First-principles data

Q: What does r²SCAN give for orthorhombic SnSi7 (#25) (remark: without LO-TO splitting)?
A: The highest phonon wavenumber at q = 0 (without LO–TO splitting) is 503 cm⁻¹.

Q: What does MN12-SX give for monoclinic GaAl3P3Sb (#8)?
A: The computed bandgap energy is 1.02 eV.

Q: What does HSE give for rhombohedral HgIn4P4Se (#160)?
A: The computed bandgap energy is 1.03 eV.

Q: What does GGA-PBEsol give for trigonal NaAgCdS2 (#156)?
A: The average volume per atom is 21.2 Å^3/atom.

Task: estimate the r2SCAN+D3(BJ) result for BaZn2AlSn (Fmm2).
Answer: average volume per atom 23.6 Å^3/atom

Q: What does HSE give for Ti3GaN2 (P63/mmc) (remark: doubtful: it includes the strain energy of another functional's geometry)?
A: The enthalpy of formation is -1.47 eV/atom.

Task: estimate the GFN1-xTB (tight binding) result for orthorhombic In2GaP3 (#36) (remark: without LO-TO splitting).
Answer: highest phonon wavenumber at q = 0 (without LO–TO splitting) 361 cm⁻¹

Task: estimate the GGA-PBEsol result for tetragonal Sc3CoPt2 (#123) (remark: without LO-TO splitting).
Answer: highest phonon wavenumber at q = 0 (without LO–TO splitting) 288 cm⁻¹

Q: What does DFT-LDA give for orthorhombic KNa3C4N4 (#42)?
A: The average electron effective mass is 2.06 m_e.

Q: What does r2SCAN+D3(BJ) give for monoclinic Zn3AsBr3 (#6)?
A: The lowest zone-center optical phonon frequency (negative if imaginary) is 41.10 cm⁻¹, the orientationally averaged electronic relative permittivity εr,∞ is 4.751 and the long-wavelength refractive index n∞ averaged over polarisation directions is 2.180.

Task: estimate the optPBE-vdW result for hexagonal Y2Zn2Te (#187).
Answer: density of states within about 0.2 eV of the Fermi energy 0.624 states/eV per atom, Drude ħω_p (rms average over x, y and z) 2.502 eV, ωp (basal plane) 2.748 eV, ωp ∥ c 1.920 eV, ⟨ρλ⟩ (orientational average) 29.69 10⁻¹⁶ Ω m² and ab-plane ρ × λ 26.13 10⁻¹⁶ Ω m²

Q: What does r2SCAN+rVV10 give for monoclinic dicobalt boride (#12)?
A: The enthalpy of formation is -0.15 eV/atom.

Task: estimate the PBEsol+DMFT result for hexagonal ZrNiGe (#186).
Answer: largest paramagnetic-state d-shell local moment at long times 0.018 μ_B, largest instantaneous d-shell magnetic moment 1.017 μ_B and mass enhancement m*/m 1.127

Q: What does GGA-PBEsol give for monoclinic SrTa2S5O (#8) ([001] axis strained uniaxially by +1%) (remark: without LO-TO splitting)?
A: The highest phonon wavenumber at q = 0 (without LO–TO splitting) is 553 cm⁻¹.

Q: What does GGA-PBEsol give for orthorhombic NbW3Si8 (#47)?
A: The compression modulus is 219 GPa.

Q: What does r²SCAN give for Al5As4Sb (I-4) (+0.8% uniaxial strain along [001])?
A: The lowest zone-center optical phonon frequency (negative if imaginary) is 106.1 cm⁻¹, the average lattice thermal conductivity at room temperature is 49.51 W m-1 K-1, the 300 K lattice thermal conductivity (LTC) transverse to the c axis is 49.52 W m-1 K-1, the c-axis component of the lattice thermal conductivity tensor at room temperature is 49.49 W m-1 K-1 and the lattice thermal conductivity (κxx + κyy + κzz)/3 at room temperature with one isotope per element is 50.22 W m-1 K-1.

Q: What does PET-OMAD-S (machine-learned potential) give for tetragonal Al3AsSb2 (#115)?
A: The average volume per atom is 26.9 Å^3/atom.

Q: What does rMS-RPBEl give for orthorhombic TiTaGaAl (#47)?
A: The average volume per atom is 16.1 Å^3/atom.

Q: What does GGA-PBEsol give for trigonal NaCaLaH6 (#143)?
A: The computed Eg^dir is 3.221 eV.

Task: estimate the GGA-PBEsol result for tetragonal Sr5Sb2OTe (#123) (at the lattice parameters of Ba5Sb2OTe).
Answer: lowest zone-center optical phonon frequency (negative if imaginary) -62.13 cm⁻¹

Task: estimate the r2SCAN+D3(BJ)-ATM result for In3Al2P4Sb (R3m).
Answer: average volume per atom 24.9 Å^3/atom

Task: estimate the DFT-LDA result for cubic HgNi (#221) (at the lattice parameters of AuNi).
Answer: magnetic moment per atom 0.00 Bohr magnetons per atom

Task: estimate the r2SCAN50 result for rhombohedral In3Al2As5 (#160) ([0001] axis strained uniaxially by +1.5%).
Answer: computed Eg^dir 3.260 eV, strain energy per atom 2.292 meV atom⁻¹ and stress along the uniaxial loading direction (positive for tension) 1.942 GPa

Task: estimate the r2SCAN+SOC result for TiTa2W3 (P4/mmm).
Answer: average volume per atom 16.5 Å^3/atom

Q: What does r²SCAN give for orthorhombic InGa (#63)?
A: The density of states within about 0.2 eV of the Fermi energy is 0.388 states/eV per atom and the mean Fermi velocity ⟨vF⟩ is 12.19 10⁵ m/s.

Task: estimate the MACE-MPA-0 (machine-learned potential) result for tetragonal BeCuAgGeTe4 (#82).
Answer: average volume per atom 28.0 Å^3/atom

Q: What does HSE give for Co2AgAl (P3m1) (+2% uniaxial strain along [1-100], other dimensions held)?
A: The density of states within about 0.2 eV of the Fermi energy is 0.188 states/eV per atom, the spin polarisation in the vicinity of the Fermi level is 6.26 %, the maximum local spin moment is 2.357 μ_B, the strain energy per atom is 3.089 meV atom⁻¹ and the stress along the uniaxial loading direction (positive for tension) is 3.468 GPa.

Task: estimate the r2SCAN+D3(BJ)-ATM result for orthorhombic lutetium orthovanadate (#63) (remark: without LO-TO splitting).
Answer: highest phonon wavenumber at q = 0 (without LO–TO splitting) 949 cm⁻¹
Experimentally, LuVO4 (I41/amd) has a highest zone-centre phonon of 899 cm⁻¹ (Raman).

Q: What does optB88-vdW give for rhombohedral Ba2AuP (#160) (remark: doubtful)?
A: The directional harmonic mean hole mass ⟨1/mh*⟩⁻¹ is 3.186 m_e.

Q: What does PET-MAD-S 1.6 (machine-learned potential) give for trigonal BaZnOTe (#156)?
A: The elastic constant C44 is 20.30 GPa, the νH is 0.317, the longitudinal wave velocity of the polycrystalline aggregate is 3.612 km/s, the polycrystalline shear wave velocity is 1.871 km/s and the Debye temperature from elastic constants is 212.3 K.

Task: estimate the r²SCAN result for anatase titanium dioxide (#141) (uniaxial strain ∥ [110]: +1.5%, transverse dimensions constant).
Answer: computed bandgap energy 2.48 eV
In experiments on unstrained TiO2 (anatase, I41/amd), the band gap is 3.2 eV.

Q: What does r²SCAN give for orthorhombic TiNbPtAl3 (#38)?
A: The density of states within about 0.2 eV of the Fermi energy is 0.523 states/eV per atom.